Simulation summary

According to r²SCAN+U, NaMgFeF6 [#146] has a largest atomic moment of 4.10 μB, a magnetisation of 0.00 T and a lead of parallel spins over the best other order of -2 meV per magnetic atom.
Measurements on MnSe2 (P-3m1) find a saturation moment per atom of 1.3 μB (monolayer, film, approximate, MBE-grown on GaSe-seeded GaAs). Measurements on MnSe2 (pyrite, Pa-3) find an ordered moment of 5 μB (for Mn). At the r2SCAN level, MnSe2 [Pnnm] shows a largest atomic moment of 4.31 μB, a magnetisation of 0.00 T and a lead of parallel spins over the best other order of -86 meV per magnetic atom.
In the lab, NaNiO2 (C2/m) shows an ordered moment of 1 μB (monoclinic Jahn-Teller distorted layered structure, powder, for Ni, neutron diffraction). At the r²SCAN+U+rVV10 level, monoclinic sodium nickel oxide shows a largest atomic moment of 0.99 μB, a magnetisation of 0.00 T and a lead of parallel spins over the best other order of -4 meV per magnetic atom.
According to r²SCAN+U, VO (vanadium monoxide) [#160] has a largest atomic moment of 2.18 μB, a magnetisation of 0.00 T and a lead of parallel spins over the best other order of -302 meV per magnetic atom.
At the r2SCAN level, Sc6OsSi [#200] shows a largest atomic moment of 0.36 μB, a magnetisation of 0.29 T, a size of the spin polarisation at Fermi level of 63 % and a lead of parallel spins over the best other order of 36 meV per magnetic atom.
At the r2SCAN level, Bi2Al2Cr2O9 [Pbam] shows a largest atomic moment of 2.19 μB, a magnetisation of 0.00 T and a lead of parallel spins over the best other order of -3 meV per magnetic atom.
According to r2SCAN, Mn2Fe2Co3Ni [#123] has a largest atomic moment of 3.54 μB, a magnetisation of 2.35 T, a size of the spin polarisation at Fermi level of 80 % and a lead of parallel spins over the best other order of 58 meV per magnetic atom.
According to PBE, LaY6Pd3 [#186] has a largest atomic moment of 0.12 μB, a magnetisation of 0.07 T, a size of the spin polarisation at Fermi level of 16 % and a lead of parallel spins over the best other order of 3 meV per magnetic atom.